Computed values

According to OFR2, ZnMg$_2$O$_3$ in No. 71 has a calculated E$_{gap}$ of 3.0 eV.

According to BEEF-vdW, CuAu-ordered InCuS$_2$ (under biaxial strain of -1.5% in the (110) plane) (remark: without LO-TO splitting) has a highest Γ-point phonon frequency of 286 cm^-1. In the lab, unstrained InCuS2 (I-42d) shows a highest zone-centre phonon of 328 cm⁻¹ (infrared spectroscopy).

At the PBEsol level, KCuTe in P63/mmc shows a calculated E$_{gap}$ of 0.7 eV.

According to PBEsol, PbPtF$_6$ in No. 148 (remark: doubtful: two programs disagree under PBEsol) has a volume per atom of 16 Å³ per atom.

According to PBEsol, Zn$_2$Li$_2$Ca$_3$P$_4$ in No. 164 has a bulk modulus of 62 GPa.

At the PBEsol level, InGa2AlAs4 in R3m shows a volume per atom of 24 Å³ per atom.

At the vdW-DF2 level, GaMg$_3$N in No. 221 (remark: without LO-TO splitting) shows a highest Γ-point phonon frequency of 453 cm^-1.

According to PBEsol, NiCoRh$_4$La$_2$B$_2$ in No. 139 has a bulk modulus of 176 GPa.

At the HSE06 level, full-Heusler SnNi$_2$Hf shows a DOS within ~0.2 eV of E$_F$ of 0.335 states/eV per atom and a Fermi-surface average of v$_F$ of 5.466 10⁵ m/s.

At the HSE06 level, AlBN$_2$ in No. 6 (under biaxial strain of +1.2% in the (100) plane) shows a calculated E$_{gap}$ of 2.6 eV.

According to HSE06, rhombohedral FeBiO$_3$ has a calculated E$_{gap}$ of 3.3 eV.

At the HSE12 level, In$_2$Ag$_2$SeS$_3$ in No. 5 ((001) in-plane biaxial strain of +1.5%, no out-of-plane cell relaxation) (remark: without LO-TO splitting) shows a highest Γ-point phonon frequency of 319 cm^-1.

According to r²SCAN, Au$_2$HfMg in No. 225 has a bulk modulus of 136 GPa.

According to HSE06, WLaMgCaO$_6$ in No. 8 has a heat of formation of -2.6 eV per atom.

According to PET-OMat-S (machine-learned potential), MnSrCs$_2$Br$_6$ in No. 164 has a C$_{44}$ of 1.92 GPa, a Poisson's ratio (Voigt–Reuss–Hill average) of 0.301, a longitudinal acoustic velocity (polycrystalline average) of 1.847 km/s, a shear sound speed (polycrystalline) of 0.985 km/s and a Debye temperature from elastic constants of 94.98 K.

According to HSE06, Ag$_2$SrS$_2$ in No. 141 (uniaxially strained by +1% along [110]) has a mean transverse strain ε$_{trans}$ of -0.283 %.

At the non-SCC DFTB (tight binding) level, SiC in No. 24 (under biaxial strain of +1% in the (001) plane) shows a strain energy per atom of 2.451 meV per atom and an average of the two in-plane principal stresses (tension taken as positive) of 3.235 GPa.

According to PBEsol, AlIn$_3$As$_2$Sb$_2$ in No. 156 has a heat of formation of -0.1 eV per atom.

According to LDA, CdIn2S4 in I-42m (on the lattice of CdIn2Se4) has a calculated minimum direct band gap of 0.936 eV. In the lab, unstrained CdIn2S4 (spinel, Fd-3m) shows a smallest direct gap of 2.62 eV (300 K, allowed transition, optical).

According to r²SCAN+rVV10, Zn$_2$GeO$_4$ in No. 55 has a volume per atom of 10 Å³ per atom. As measured, Zn2GeO4 (R-3) has a volume of 13.41 Å³/atom (diffraction).

At the HSE06 level, AgPbAsO4 in P-1 (remark: doubtful: it includes the strain energy of another functional's geometry) shows a heat of formation of -1.1 eV per atom.

According to r²SCAN, NaHS in No. 87 has a volume per atom of 17 Å³ per atom.

According to HSE06, PtRuSc$_2$ in No. 123 has a C$_{33}$ of 297.3 GPa, a C$_{44}$ of 68.58 GPa, a Poisson's ratio (Voigt–Reuss–Hill average) of 0.279, a longitudinal acoustic velocity (polycrystalline average) of 5.272 km/s, a shear sound speed (polycrystalline) of 2.919 km/s and a Debye temperature from elastic constants of 377.9 K.

According to r²SCAN, Zn$_4$Mg$_3$O$_7$ in No. 160 (under biaxial strain of +2% in the (0001) plane) has a lattice strain Δd/d$_0$ of the (0001) planes of -1.459 %.